Calculated properties

Crystal	Symmetry	Case	Functional	Calculated band gap [eV]	experimental value
AlGa2B2P5	No. 8	-	hybrid DFT (HSE06)	1.4	-
Sb2STe2	Pm	sheet, 1 layer	rVV10	0.7	-
Ti6CBi2 (1 0 1)	No. 139	9.7 Å thick layer	hybrid DFT (HSE06)	0.0	-
nickel copper tin antimonide (Ni6Cu3Sn2Sb)	No. 164	(10-10)-oriented surface, 7.2 Å thick layer	hybrid DFT (HSE06)	0.0	-
HgBi2	P-3m1	-	rVV10	0.0	-
HfSe3 (hafnium triselenide)	No. 11	-	HSE06+D3(BJ)	0.6	optical gap = 1.02 eV (ZrSe3 type, diffuse reflectance spectroscopy)
Zr4CoAg	P4/mcc	(101) surface, 6.2 Å film	DFT (PBEsol)	0.0	-
Ti-Al compound TiAl2	No. 194	(10-10)-oriented surface, 4.4 Å thick layer	DFT (PBEsol)	0.0	-
ZnCu2GeS2Se2 (1 1 0)	No. 31	10.0 Å thick layer	hybrid DFT (HSE06)	2.1	ZnCu2GeS2Se2 (alloy, I-4): band gap = 1.69 eV (film, external quantum efficiency edge)
MnAgAl2	P4/mmm	-	PBEsol+DMFT	0.0	-
Pt3Ni	-	(100) film, about 8 Å thick, with W for the outermost Ni	hybrid DFT (HSE06)	0.0	-
Ti-Fe-Pd compound Ti4FePd3	No. 123	(1 1 0)-oriented surface, 6.0 Å thick layer	HSE12s	0.0	-
GaIn3Se3S	No. 6	sheet, 2-layer slab	r2SCAN+D4	1.6	-
lanthanum palladium oxide (La2PdO2)	No. 139	-	vdW-DF2	0.6	-
potassium sodium phosphide (K5NaP2)	No. 156	-	HSE06@PBE	0.9	-
Ca-Mg-Ga compound CaMg5Ga2	No. 71	(1 0 0)-oriented surface, 10.1 Å thick layer	hybrid DFT (HSE06)	0.0	-